Calculated properties

| Formula | Symmetry | Case | measured | Theory | Calculated band gap Eg [eV] |
|---|---|---|---|---|---|
| Ga2TeSe | R3m, #160 | 3 GPa | GaTe0.5Se0.5 (alloy, monoclinic, C2/m): band gap = 1.8 eV (nanostructure, photoluminescence) | r2SCAN+D4 | 0.32 |